DFT results

- Ag3GeS4 (space group I-42m): r2SCAN meta-GGA B_0 63 GPa
- KTiPSe₅ (space group C2/m): r²SCAN+rVV10 B_0 19 GPa
- bismuth orthotantalate (space group I4₁/amd): r²SCAN+rVV10 B_0 131 GPa
- Pt₂Sc₂O₇ (space group Fd-3m): r2SCAN meta-GGA B_0 225 GPa
- ZnBeO₂ (space group Pna2₁): r2SCAN meta-GGA B_0 183 GPa
- dihafnium sulfide (space group P6₃/mmc): r2SCAN meta-GGA B_0 140 GPa
- CaLaPt₈B₂ (space group P6/mmm): r2SCAN meta-GGA B_0 190 GPa
- Mg₂CdSe₃ (space group Cc): r2SCAN meta-GGA B_0 50 GPa
- β-Nb2N (space group P-31m): r2SCAN meta-GGA B_0 271 GPa
- Nb3P2 (space group P4/m): r²SCAN+rVV10 B_0 202 GPa
- Ti₃B₄ (space group Immm): r2SCAN meta-GGA B_0 233 GPa
- HfAu3 (space group Pmmn): r2SCAN meta-GGA B_0 168 GPa
- LuZnSn (space group P6₃mc): r2SCAN meta-GGA B_0 74 GPa
- V₃AsN (space group Cmcm): r2SCAN meta-GGA B_0 159 GPa
- potassium manganese(II) phosphate (space group P-1): r²SCAN+U B_0 33 GPa
- α-chromic phosphate: r²SCAN+U B_0 121 GPa
- HfMoP (space group P-62m): r2SCAN meta-GGA B_0 216 GPa
- CoAuO₂ (space group P6₃/mmc): r2SCAN meta-GGA B_0 214 GPa
- Pr4SiSe3 (space group I4/mmm): r²SCAN+rVV10 B_0 74 GPa
- β-dibarium titanate: r²SCAN+rVV10 B_0 72 GPa
- Ba₂Bi₃ (space group Immm): r2SCAN meta-GGA B_0 35 GPa
- CsYCdSe3 (space group Cmcm): r²SCAN+rVV10 B_0 27 GPa
- Fe₆SiB₂ (space group P-62m): r2SCAN meta-GGA B_0 215 GPa
- LiHgVO₄ (space group P-42₁m): r²SCAN+U B_0 63 GPa
- Cu3(AsO4)2 (space group P-1): r²SCAN+U B_0 75 GPa
- InZr4Se8 (space group R-3m): r²SCAN+rVV10 B_0 23 GPa
- PbAl₄O₇ (space group C2/c): r2SCAN meta-GGA B_0 117 GPa
- antiperovskite Ti₃AlC, spin polarisation off: r2SCAN meta-GGA B_0 162 GPa; vs experiment: Ti3AlC (Pm-3m): bulk modulus 140.4 GPa (powder)
- HfPdCu (space group I4mm): r2SCAN meta-GGA B_0 164 GPa
- Zr₄TaC₄ (space group I4/m): DFT (PBEsol) B_0 209 GPa
- ordered Mg₀.₈Hg₀.₂Se (space group R3m): r2SCAN meta-GGA B_0 50 GPa
- stillwellite-type LBGO (space group P3₁): r2SCAN meta-GGA B_0 143 GPa